Simulation summary

| Formula | Symmetry | Case | Functional | Result | experiment |
|---|---|---|---|---|---|
| Ag2HgGeS4 | Pc | - | DFT-HSE06 | computed least direct gap 1.58 eV; computed band gap with spin-orbit coupling 1.57 eV; density 5.47 g/cm³; energy above competing phases -15 meV/atom | Ag2HgGeS4 (orthorhombic): density = 5.629 g/cm³ (calculated from X-ray cell) |
| Mg₃RuI₈ | P2/m, No. 10 | - | HSE06+D3 | computed least direct gap 2.88 eV; density 5.36 g/cm³; energy above competing phases -9 meV/atom | - |
| Sr₂ZnO₃ | Immm, No. 71 | - | DFT-HSE06 | computed least direct gap 2.48 eV; computed band gap with spin-orbit coupling 2.41 eV | - |
| Ba₄Sc₂Hf₂O₁₁ | P4/mmm, No. 123 | - | DFT-HSE06 | computed least direct gap 3.22 eV; density 6.79 g/cm³; energy above competing phases 23 meV/atom | - |
| CdIn₃₂Sn₈S₃₁ | P1, No. 1 | - | HSEsol | computed least direct gap 1.26 eV; computed band gap with spin-orbit coupling 1.27 eV; density 5.02 g/cm³; energy above competing phases 21 meV/atom | - |
| ordered GeTe₀.₅Se₀.₅ | P6₃mc, No. 186 | - | DFT-HSE06 | computed least direct gap 1.06 eV; computed band gap with spin-orbit coupling 0.48 eV | - |
| vanadium dioxide fluoride (VO₂F) | Cc, No. 9 | - | DFT-r2SCAN | computed least direct gap 2.10 eV | - |
| pyrochlore Lu2V2O7 | Fd-3m | - | DFT-HSE06 | computed least direct gap 2.47 eV | - |
| K2GeSiS4 | Pmn21 | - | DFT-HSE06 | computed least direct gap 3.11 eV; computed band gap with spin-orbit coupling 3.05 eV; density 2.15 g/cm³; energy above competing phases 124 meV/atom | - |
| MgInAlSnSb₄ | P222, No. 16 | - | DFT-HSE06 | computed least direct gap 0.44 eV | - |
| WAs2Te2 | P3m1 | - | DFT-HSE06 | computed least direct gap 1.38 eV; computed band gap with spin-orbit coupling 0.90 eV | - |
| ordered Ga₁.₅Al₀.₅O₃ | I4₁/amd, No. 141 | - | DFT-HSE06 | computed least direct gap 3.95 eV; density 5.31 g/cm³; energy above competing phases 65 meV/atom | Ga1.5Al0.5O3 (alloy, monoclinic beta, C2/m): band gap = 5.15 eV (film, XPS energy loss onset) |
| SnTeO4F2 | P-421m | no spin | r2SCAN+rVV10 | computed least direct gap 2.20 eV | - |
| HfV₃O₉ | Cc, No. 9 | - | r2SCAN+U | computed least direct gap 0.83 eV | - |
| Ca₂MgScAlSiS₈ | P2₁/m, No. 11 | - | DFT-HSE06 | computed least direct gap 3.57 eV | - |
| antifluorite lithia | - | - | DFT-r2SCAN | computed least direct gap 6.21 eV | - |